Computed values

DFT-LDA predicts that a (100)-oriented β-tin surface [#141] (17.8 Å thick film) has a WF of 4.40 eV. As measured, the (100) surface of Sn (I41/amd) has a work function of 4.4 eV ((100) face).
PET-OMat-S (machine-learned potential) predicts that PdNiGe2 [Pmn21] has a min. optical phonon freq. at Γ (imag. as negative) of 82.40 cm^-1.
DFT (PBE) gives the (001) facet of chlorargyrite (silver chloride) (5.6 Å thick film) a specific surface energy of 0.11 J/m².
DFT (PBEsol) gives Hf2ZrTiSi4 [Pm] (under +4.5% of biaxial strain in the (001) plane (on the ordered crystal's own axes)) an electronic density of states near the Fermi level (within about 0.4 eV) of 0.338 states/eV per atom.
DFT (r2SCAN) gives neutral antisite W on the Nb sublattice (W_{Nb}) in tetragonal W3Nb2 [#139] (25-atom supercell) an average displacement of first-nearest-neighbor atoms away from the defect site of -0.018 angstrom and a maximum displacement of a host atom from its unrelaxed position of 0.019 angstrom.
DFT (PBE) gives the (100) surface of CoPdSi2 [P21] (9.2 Å film) an electronic density of states near the Fermi level (within about 0.2 eV) of 0.459 states/eV per atom.
PET-OMat-S (machine-learned potential) gives a (11-20)-oriented rhombohedral AlGaPSb surface [#160] (4.1 Å thick film) a specific surface energy of 0.44 J/m².
DFT (r2SCAN) gives a (001)-oriented orthorhombic InCa2N surface [#63] (7.5 Å thick film) a specific surface energy of 0.71 J/m².
LAK predicts that an atomically thin sheet of 1T-hafnium disulfide (layer number N = 1) has an electron affinity χ of 5.01 eV.
HSE06@PBE predicts that monoclinic SiGeN2O [#4] has a computed smallest valence-to-conduction band gap at the same k-point of 5.058 eV.
DFT-LDA gives an atomically thin sheet of trigonal Ni2SbPS6 [#157] (2-layer) a computed electronic band gap of 0.00 eV.
DFT (PBE) gives the (11-20) surface of KYF4 [R-3m] (8.1 Å film) a computed smallest valence-to-conduction band gap at the same k-point of 6.382 eV.
WC predicts that the (001) surface of rock-salt TaC [Fm-3m] (9.0 Å film) has a computed electronic band gap of 0.00 eV.
AM05 predicts that a (11-20)-oriented rhombohedral ZnHgS2 surface [#160] (5.9 Å thick film) has a specific surface energy of 0.37 J/m².
PBE+D3(BJ) gives skippenite (Bi2Se2Te) a ΔHf of -0.31 eV/atom. In the lab, Bi2Se2Te (R-3m) shows a formation enthalpy of -128 kJ/mol.
HSE06@PBE predicts that the (100) surface of CsCNS [Pnma] (4.0 Å film) has a computed electronic band gap of 5.18 eV.
DFT (r2SCAN) gives a (010)-oriented MnP-type nickel germanide surface (3.5 Å thick film) (remark: doubtful: it includes the strain energy of another functional's geometry) a specific surface energy of 1.35 J/m².
WC gives a (10-10) thin film of AlAs (aluminum arsenide) (approximately 14 Å thick, with Sb on the outermost As sites) an electron affinity χ of 3.85 eV.
PBE+D3(BJ) gives a Re atom occupying a Mo lattice site (Re_{Mo}) in orthorhombic MoWS4 [#51] (substitution level 1/4) a lattice parameter a of 12.09 angstrom, a b of 3.144 angstrom, a unit-cell edge length c of 5.457 angstrom, an average nearest-neighbor distance at the 6-coordinate dopant site of 2.399 angstrom and a per-atom volume change ΔV/V0 of -0.413 %.
DFT (PBEsol) predicts that a Sb atom occupying a Sn lattice site (Sb_{Sn}) in trigonal Sn3SiGe5C9 [#157] (substitution level 1/6) (remark: doubtful) has a net spin magnetisation per cell of 0.112 μ_B and a maximum atom-resolved spin moment of 0.007 μ_B.
r2SCAN+D3(BJ) gives an atomically thin sheet of trigonal BiTeI (bismuth telluroiodide) [#156] (3-layer) a directionally averaged hole effective mass (harmonic mean) of 0.946 mₑ.
DFT (PBE) gives the (001) facet of orthorhombic Ta3N5 (tantalum(V) nitride) [#63] (5.2 Å thick film) a valence band maximum below the vacuum level of 5.27 eV. Experiment gives Ta3N5 (orthorhombic, Cmcm) an ionisation energy of 6.2 eV (nanostructure, UPS).
WC predicts that hexagonal Co6ZrSi6 [#191] (remark: doubtful: the average over energy may be far from the value at the Fermi level itself, and can even change the other way) has an electronic density of states near the Fermi level (within about 0.4 eV) of 0.638 states/eV per atom.
optB86b-vdW gives neutral antisite S on the Te sublattice (S_{Te}) (next to 3 Cd and 1 Zn) in monoclinic ZnCd4S2Te3 [#8] (supercell size: 30 atoms, reference: pure elements) (remark: doubtful: it includes the strain energy of another functional's geometry) a defect formation enthalpy ΔHf of -0.68 eV.